DFT results

Formula; Symmetry; System; Method; Remark; Result; measured
MgLaScO4; I4mm; -; DFT-HSE06; -; calculated minimum direct band gap 4.444 eV; -
RuIr; P-6m2; -; DFT-PBEsol; -; volume per atom 13.7 A^3/atom; -
LaPtIn; P-62m; -; PET-MAD-S 1.6 (machine-learned potential); -; volume per atom 23.9 A^3/atom; -
WAg; Pmma; -; PBE+SOC; -; "electronic DOS in a window of about ±0.2 eV centered on the Fermi energy 0.718 states/eV per atom; average Fermi velocity 4.018 10⁵ m/s"; -
MnZnCl2Br2; C2/m; -; rVV10; doubtful; hole effective mass (harmonic mean over directions) 1.197 m_0; -
SnMoO5; Amm2; -; r2SCAN+D3(BJ); doubtful; electronic DOS in a window of about ±0.2 eV centered on the Fermi energy 0.110 states/eV per atom; -
Ge2CrWTe6; -; two-dimensional (2D) nanosheet; DFT-PBE; -; magnetization M 0.51 μB/atom; -
8H-ZnS; P63mc; -; DFT-PBE; -; "a 3.851 Å; c 25.18 Å; theoretical density 4.002 g/cm³; mean NN distance 2.359 Å"; "a = 3.82, c = 24.96 Å (8H); ZnS (phase not stated): density 4.09 g/cm³ (Irtran 2)"
Be3ZnO3Se; Pm; -1.5% uniaxial strain along [100]; DFT-PBE; -; "energy relative to the unstrained structure 0.625 meV per atom; uniaxial tensile stress (negative in compression) -1.442 GPa"; -
MoCrBi4; C2; +3% uniaxial strain along [001]; PET-OMat-S (machine-learned potential); -; "energy relative to the unstrained structure 5.329 meV per atom; uniaxial tensile stress (negative in compression) 2.182 GPa"; -
Ag; Fm-3m; -; SCAN; -; electronic DOS in a window of about ±0.2 eV centered on the Fermi energy 0.254 states/eV per atom; -
Ni3Sb; Pm-3m; -; SevenNet-0 (machine-learned potential); without LO-TO splitting; ω_max(Γ) 196 cm-1; -
B1 BaS; -; -; DFT-r2SCAN; -; volume per atom 33.1 A^3/atom; volume 32.58 Å³/atom (diffraction)
TiSiO4; R-3m; -; DFT-PBE; -; "a 5.463 Å; c 28.67 Å; theoretical density 1.882 g/cm³; mean NN distance 1.698 Å; distance from titanium to the closest atom in its first coordination shell 1.779 Å; d_max from Ti to its first coordination shell 1.831 Å"; -
SnSi3O8; Cmmm; Cmmm order; DFT-PBE; -; calculated energy gap 3.06 eV; -
InGa2P3; Cm; +2.25% uniaxial strain along [100]; PET-MAD-S 1.6 (machine-learned potential); -; "energy relative to the unstrained structure 3.732 meV per atom; uniaxial tensile stress (negative in compression) 2.467 GPa"; -